Computed values

With r²SCAN+rVV10, we obtain for BaSm2Te4 [Pnma] a Te 5p-band center vs. VBM (occupied states) of -1.91 eV.
With r2SCAN, we obtain for Mg14ZrMn [Amm2] a formation energy from the elements of 0.04 eV atom⁻¹.
With r2SCAN, we obtain for the 155Gd Mössbauer spectrum of GdAg2Zn3 [P6/mmm] a Gd IS (vs. SmPd3 source) of 0.49 mm/s, a quadrupole coupling eQV_zz at the Gd site of 3.39 mm/s, a main component V_zz of the EFG tensor at Gd of 7.71 ×10²¹ V/m² and an EFG asymmetry parameter η at the Gd site of 0.00.
With r2SCAN, we obtain for Ca2AgN [R3m] a density of states at the Fermi energy of 0.089 per eV per atom.
With r²SCAN+rVV10, we obtain for Hg2Tl6Te3 [P-1] a PDOS(E_F) of mercury 5d orbitals per eV per atom of Hg of 0.002, a PDOS(E_F) of thallium 6s orbitals per eV per atom of Tl of 0.010, a PDOS(E_F) of thallium 6p orbitals per eV per atom of Tl of 0.073, a PDOS(E_F) of tellurium 5s orbitals per eV per atom of Te of 0.002 and a PDOS(E_F) of tellurium 5p orbitals per eV per atom of Te of 0.090.
With r²SCAN+U+rVV10, we obtain for V3(PO4)4 [C2/c] a V 3d orbital occupancy per atom of 2.9, a V 3d-band center vs. VBM (occupied states) of -3.99 eV, a P 3p orbital occupancy per atom of 1.1, a P 3p-band center vs. VBM (occupied states) of -6.20 eV, an O 2p orbital occupancy per atom of 4.9 and an O 2p-band center vs. VBM (occupied states) of -4.24 eV.
With r²SCAN+rVV10, we obtain for CaEuCl4 [Cmmm] an electron DOS effective mass of 0.61 m0, a N_C (300 K) of 1.2e+19 cm^-3, an E(next same-spin CB) − E(lowest CB) of 0.28 eV, an energy offset to the CBM of the other spin channel of 0.33 eV, a hole effective mass of 34 m0 and a DOS effective mass m*_DOS (holes) of 21 m0.
Calculations on La2IrPt [P21/m] with r2SCAN yield an average imaginary part of the interband relative permittivity (800–2500 nm) of 14.
With r2SCAN, we obtain for HfVB3 [Cmcm] a C_abs/V of a small sphere in water (400–700 nm) of 13 μm²/μm³ and a C_abs/V of a small sphere in water (700–1350 nm) of 4.8 μm²/μm³.
Calculations on Sc6Ga2Al [Immm] with r2SCAN yield a reflectivity at 450 nm of 48 %, a reflectivity at 550 nm of 53 %, a reflectivity at 633 nm of 56 % and a reflectivity at 650 nm of 57 %.
Calculations on M'-YTaO4 with r2SCAN yield a Bader volume averaged over Y sites of 11.9 Å^3, a Bader volume averaged over Ta sites of 9.4 Å^3 and a Bader volume averaged over O sites of 13.1 Å^3.
Calculations on BaCu2O4 [I41/a] with r2SCAN yield a single-crystal elastic constant C11 of 146 GPa, a single-crystal elastic constant C12 of 80.0 GPa, a single-crystal elastic constant C13 of 89.4 GPa, a single-crystal elastic constant C33 of 271 GPa, a single-crystal elastic constant C44 of 29.5 GPa and a single-crystal elastic constant C66 of 24.9 GPa.
With r²SCAN+rVV10 shifted to the HSE06 gap, we obtain for BiBr2F [Immm] a refractive index n_a at 589 nm of 2.53, a real part of the refractive index for E ∥ b at 589 nm of 1.86 and a n (E ∥ c, λ = 589 nm) of 2.40.
With r²SCAN+rVV10, we obtain for KMnVTe3 [P21/m] a K 3p orbital occupancy per atom of 6.0, a K 3p-band center vs. VBM (occupied states) of -14.51 eV, a Mn 3d orbital occupancy per atom of 5.5, a Mn 3d-band center vs. VBM (occupied states) of -3.26 eV, a V 3d orbital occupancy per atom of 3.8 and a V 3d-band center vs. VBM (occupied states) of -1.52 eV.
Calculations on Zr2Pt9Bi [P4/mmm] with r2SCAN yield a distance between the nearest zirconium and platinum atoms of 2.80 Å, a shortest Pt–Pt distance of 2.81 Å and a distance between the nearest platinum and bismuth atoms of 2.87 Å.
Calculations on SrCuZn11 [C2/m] with r2SCAN yield a hyperbolic bandwidth of 0.00 eV and an average imaginary part of the interband relative permittivity (800–2500 nm) of 54.
With r²SCAN+rVV10, we obtain for MgBi2 [Cmcm] a Bi 6s orbital occupancy per atom of 1.9, a normalized first moment of the occupied Bi 6s projected density of states about E_F of -10.97 eV, a Bi 6p orbital occupancy per atom of 3.6 and a normalized first moment of the occupied Bi 6p projected density of states about E_F of -2.69 eV.
With r2SCAN, we obtain for NiH [Fm-3m] a shear modulus G of 73.1 GPa, a Young's modulus of 197 GPa, a ν of 0.35, a volumetric mass density of 7.96 g cm⁻³, a bulk modulus B of 218 GPa and an A_U of 0.16. Experiment gives NiH (Fm-3m) a bulk modulus of 191 GPa (gamma2, fcc metal lattice with octahedral H (rocksalt), powder, 300 K, x-ray diffraction equation of state).
Calculations on Tl2AgNp3S8 [Cm] with r²SCAN+rVV10 yield a hole effective mass along the b axis of 1.0 m0, an out-of-plane hole effective mass (⊥ ab) of 20 m0 and a m_h* along a of 30 m0.
Calculations on UTe2Br2 [P-1] with r²SCAN+rVV10 yield a m_e* at 9° from c of 4.0 m0, a m_e* (6° from [1−10]) of 31 m0 and a m_e* (3° from [11−1]) of 45 m0.
With r2SCAN, we obtain for ruthenium-99 Mössbauer spectra of La2RuIr3Sb4 [P-4m2] an isomer shift at Ru nuclei with respect to a metallic Ru absorber of -0.69 mm/s, a quadrupole coupling eQV_zz at the Ru site of -0.63 mm/s, a main component V_zz of the EFG tensor at Ru of -8.12 ×10²¹ V/m² and an EFG asymmetry parameter η at the Ru site of 0.00.
With r2SCAN, we obtain for Cu2Au3 [Immm] a calculated energy band gap of 0.00 eV.
Calculations on BaAg2GeTe4 [I222] with r²SCAN+rVV10 yield a lightness (L*) of 67, a CIELAB a* of -6, a b* (CIELAB color) of 3 and a C* value in CIELAB color space of 7.
With r2SCAN, we obtain for La12Ni5Sn [Immm] a density of states at the Fermi energy of 0.89 per eV per atom.